formula	symmetry	system	experimental value	method	result
hexagonal La₃MnSi₅ (lanthanum manganese silicide)	P6̄2c, No. 190	-	-	r²SCAN	volume 22 Å³/atom
MnB4	Pnnm	dilute Cu solute	-	r²SCAN	heat of solution of Cu 2.45 eV; heat of solution of Cu at saturation 2.45 eV; change of volume by one atom of Cu 7.0 Å³; excess of the heat at saturation over that from the element 0.00 eV
Ba2SnTe4	P21	-	-	r²SCAN+rVV10	shear modulus 12 GPa; Young's modulus 31 GPa
Ba5Ti3O10(O2)	P4/nmm	-	-	r²SCAN+rVV10	volume 14 Å³/atom
tetragonal Mg₉PdSi₁₀P₂₀	I4̄, No. 82	-	-	r²SCAN	largest atomic moment 0.51 μB; magnetisation 0.03 T
NaSi6N4	Cc	-	-	r²SCAN	volume 14 Å³/atom
tetragonal Sc-Zr-Ru-Bi compound ScZr₂Ru₄Bi	I4/mmm, No. 139	-	-	r²SCAN+rVV10	shear modulus 92 GPa; Young's modulus 237 GPa
monoclinic dicalcium ruthenate	P2₁/c, No. 14	-	-	r²SCAN	energy of formation -2.4 eV/atom
trigonal Ta₄Ga₂C₃ (tantalum gallium carbide)	P3̄m1, No. 164	(0001)-oriented surface	-	r²SCAN	surface energy 1.5 J/m2
orthorhombic BaNdGaO₄ (barium neodymium gallium oxide)	P2₁2₁2₁, No. 19	-	volume = 14.85 Å³/atom (diffraction)	r²SCAN+U	volume 15 Å³/atom
orthorhombic CsKAgSeCl	Cmc2₁, No. 36	-	-	r²SCAN	electronic permittivity by r2SCAN 4.44
Zn4Se3Cl2	I-4m2	-	-	r²SCAN+rVV10	calculated band gap 2.3 eV